pyrite-type magnesium peroxide, Re atom occupying a Mg lattice site, sublattice concentration 1/8 by DFT (PBEsol) -> net μ_spin per cell 1.048 μB, largest local spin magnetic moment μ_spin 0.510 μB
BaCaAu2As2(11-20) surface [P-3m1], 6.7 Å thick layer by hybrid DFT (HSE06) -> theoretical VBM–CBM gap 0.2 eV
MgMnAu2(110) surface [P4/mmm], 6.8 Å thick layer by hybrid DFT (HSE06) -> density of states N(E) averaged over approximately E_F ± 0.2 eV 0.314 states/eV per atom, largest local spin magnetic moment μ_spin 4.546 μB
CrCoPt2 [I4/mmm] by optPBE-vdW (remark: not the ground state) -> volume per atom 14 Å3/atom [experimental value: CrCoPt2 (P4/mmm): volume 13.66 Å³/atom (diffraction)]
BaGa(11-20) surface [P6_3/mmc], 16.8 Å thick layer by hybrid DFT (HSE06) (remark: doubtful) -> density of states N(E) averaged over approximately E_F ± 0.2 eV 0.971 states/eV per atom
Ag3Al [C2/c], neutral Ag monovacancy (next to 9 Ag and 3 Al), 32-atom host supercell, Ag-rich regime by N12 (remark: doubtful: it includes the strain energy of another functional's geometry) -> E_form 1.0 eV
titanium dioxide-II(110) surface, 7.0 Å thick layer by OFR2 -> electron affinity χ 4.3 eV [experimental value: TiO2 (phase not stated): electron affinity 4.8 eV (single crystal, (110) face, derived from measured work function minus bulk Fermi level depth, UPS and conductivity)]
Ru4FeGa5 [P4/mmm] by DFT (r2SCAN) (remark: doubtful) -> softest optical mode frequency at q = 0 (negative if unstable) -112.3 cm^-1
NaCuZr2F11 [P-1] by DFT (r2SCAN) -> unit-cell parameter a 5.435 Å, lattice parameter b 5.785 Å, unit-cell edge length c 7.649 Å
LaIrAl(010) surface [Pnma], 6.4 Å thick layer by DFT (PBEsol) -> theoretical VBM–CBM gap 0.0 eV
InAl2As3 [Pmn2_1], Pb atom occupying an In lattice site, sublattice concentration 1/4 by DFT (r2SCAN) -> theoretical largest eigenvalue gap in the neighborhood of the Fermi level 0.348 eV, theoretical energy gap between occupied and unoccupied states 0.000 eV
BeZn2Te3, (100) thin film, film thickness ~8 Å, {110}-oriented with respect to the parent cubic axes, O in place of the outermost Te by hybrid DFT (HSE06) -> theoretical VBM–CBM gap 2.0 eV
TiNbC(11-20) surface [R3m], 6.2 Å thick layer by optPBE-vdW -> density of states N(E) averaged over approximately E_F ± 0.2 eV 1.051 states/eV per atom
Zr5Ti4Ir4(101) surface [I4/m], 4.0 Å thick layer by DFT (PBEsol) -> γ_surf 2.1 J m-2
Zr3NbC2N2 [R-3m], Mo substituting for Nb, 1 in 4 by PET-OMAD-S (machine-learned potential) -> ΔE_sub 1.5 eV
HgB2C8N8 [P-3m1], neutral B monovacancy, cell size N_atoms = 38 by DD-RSH-CAM (remark: doubtful: the run may have ended in a false, metastable or unconverged electronic or spin state) -> theoretical energy gap between occupied and unoccupied states 4.709 eV